Computed values

At the r²SCAN level, a neutral V_{Mg} center (next to 4 Te) in ordered MgS0.25Te0.75 (Pmm2, #25) (32-atom supercell) shows a theoretical largest eigenvalue gap in the neighborhood of the Fermi level of 1.819 eV and a theoretical E_LUMO − E_HOMO of 0.000 eV.
According to HSE06, a Zr_{Ti} center in TiSi2C3 (P3m1, #156) (site fraction 1/9) has a theoretical largest eigenvalue gap in the neighborhood of the Fermi level of 1.796 eV and a theoretical E_LUMO − E_HOMO of 1.796 eV.
At the PBEsol level, a neutral In interstitial in In2Al5P2As5 (Cm) (42-atom cell) shows a theoretical largest eigenvalue gap in the neighborhood of the Fermi level of 0.494 eV and a theoretical E_LUMO − E_HOMO of 0.000 eV.
According to HISS, a Zn_{Ge} center in hafnium germanate (I41/a, #88) (site fraction 1/4) has a theoretical largest eigenvalue gap in the neighborhood of the Fermi level of 4.108 eV, a theoretical E_LUMO − E_HOMO of 2.540 eV, a total magnetic moment per cell of 2 Bohr magnetons and a largest local magnetic moment (spin contribution) of 0.779 Bohr magnetons.
At the r2SCAN-L level, TiSrBaS4 (P21/m, #11) shows a theoretical largest eigenvalue gap in the neighborhood of the Fermi level of 2.369 eV and a theoretical E_LUMO − E_HOMO of 2.369 eV.
According to HSE06, ScNaP2S6 (Fdd2, #43) has a theoretical largest eigenvalue gap in the neighborhood of the Fermi level of 3.760 eV and a theoretical E_LUMO − E_HOMO of 3.760 eV.
According to HSEsol, a neutral V_{Al} center (site 2 of 4) in Al4GaInP6 (P3m1, #156) (36-atom supercell) has a theoretical largest eigenvalue gap in the neighborhood of the Fermi level of 0.864 eV, a total magnetic moment per cell of 2.991 Bohr magnetons and a largest local magnetic moment (spin contribution) of 0.316 Bohr magnetons.
At the HSE06+D3(BJ) level, a neutral V_{O} center (site 3 of 4) in CuI2O6 (P21/m, #11) (36-atom supercell) (remark: doubtful) shows a theoretical largest eigenvalue gap in the neighborhood of the Fermi level of 1.836 eV.
According to HSE06+D3(BJ), a S_{I} center (next to 1 Li and 2 Sc) in ScLiI4 (C2/m, #12) (site fraction 1/24) has a theoretical largest eigenvalue gap in the neighborhood of the Fermi level of 2.305 eV.
At the HSE06 level, HgMg2Se3 (Cc, #9) shows a theoretical largest eigenvalue gap in the neighborhood of the Fermi level of 2.151 eV and a theoretical E_LUMO − E_HOMO of 2.151 eV.
At the HSE06@PBE level, HfZrSn2O8 (Pm) shows a theoretical largest eigenvalue gap in the neighborhood of the Fermi level of 4.619 eV and a theoretical E_LUMO − E_HOMO of 4.619 eV.
At the r2SCAN0 level, ordered Rb0.5K0.5CaSb (P4mm, #99) shows a theoretical largest eigenvalue gap in the neighborhood of the Fermi level of 3.027 eV and a theoretical E_LUMO − E_HOMO of 3.027 eV.
At the PBEsol level, a neutral Sn_{Sr} center in SnSrSeTe (Pmm2, #25) (32-atom supercell) shows a theoretical largest eigenvalue gap in the neighborhood of the Fermi level of 0.312 eV and a theoretical E_LUMO − E_HOMO of 0.312 eV.
According to r2SCAN+D3(BJ), a P_{S} center in BiAgSF2 (Cmcm, #63) (site fraction 1/6) has a theoretical largest eigenvalue gap in the neighborhood of the Fermi level of 1.132 eV and a theoretical E_LUMO − E_HOMO of 0.777 eV.
At the evGW0@PBEsol level, ordered Cd0.25Zn0.75Te (Pmm2, #25) shows a theoretical largest eigenvalue gap in the neighborhood of the Fermi level of 1.845 eV and a theoretical E_LUMO − E_HOMO of 1.845 eV.
According to HSE06, a neutral Mg-on-Zn antisite (site 2 of 5) in Mg2CdZn5O8 (R3m) (48-atom cell) has a theoretical largest eigenvalue gap in the neighborhood of the Fermi level of 1.824 eV and a theoretical E_LUMO − E_HOMO of 1.824 eV.
Experimentally, undoped CuBS2 (I-42d) has a band gap of 3.61 eV (powder, UV-Vis diffuse reflectance). According to HSE06, a Sb_{Cu} center in chalcopyrite CuBS2 (site fraction 1/8) (remark: doubtful) has a theoretical largest eigenvalue gap in the neighborhood of the Fermi level of 0.819 eV.
According to HSE06, an Ag_{Cd} center in ordered Cs0.5K0.5CdSb (P-3m1, #164) (site fraction 1/8) (remark: doubtful: a missing or small moment may come from starting with too little spin, or none) has a theoretical largest eigenvalue gap in the neighborhood of the Fermi level of 0.553 eV, a theoretical E_LUMO − E_HOMO of 0.000 eV, a total magnetic moment per cell of 0.000 Bohr magnetons and a largest local magnetic moment (spin contribution) of 0.000 Bohr magnetons.
According to PBE0, RuBaSbO6 (P312, #149) has a theoretical largest eigenvalue gap in the neighborhood of the Fermi level of 2.683 eV, a theoretical E_LUMO − E_HOMO of 2.683 eV and a largest local magnetic moment (spin contribution) of 2.147 Bohr magnetons.
At the r²SCAN level, a Ti_{Cu} center in copper(I) tetracyanoborate (P-43m, #215) (site fraction 1/4) shows a theoretical largest eigenvalue gap in the neighborhood of the Fermi level of 1.196 eV and a theoretical E_LUMO − E_HOMO of 0.000 eV.
Experimentally, undoped AuCsI4O12 (C2) has a band gap of 2.6 eV. At the r2SCAN+D3(BJ) level, a N_{O} center (site 3 of 6) in AuCsI4O12 (C2, #5) (with 4.17% nitrogen) (remark: doubtful: it relaxed to a cell whose proportions differ from the given one's by over 8%) shows a theoretical largest eigenvalue gap in the neighborhood of the Fermi level of 1.770 eV and a theoretical E_LUMO − E_HOMO of 1.770 eV.
At the r2SCAN+D3(BJ) level, In substituting for Cd (site 2 of 3) in Cd3Zn2S5 (Cm) (1 in 9) shows a theoretical largest eigenvalue gap in the neighborhood of the Fermi level of 1.491 eV and a theoretical E_LUMO − E_HOMO of 0.000 eV.
At the HISS level, ordered Cs2Cd0.5Zn0.5Pb (C2/m, #12) shows a theoretical largest eigenvalue gap in the neighborhood of the Fermi level of 0.802 eV and a theoretical E_LUMO − E_HOMO of 0.802 eV.
According to PBEsol, Ba3SeO6 (R-3, #148) has a theoretical largest eigenvalue gap in the neighborhood of the Fermi level of 2.710 eV and a theoretical E_LUMO − E_HOMO of 2.710 eV.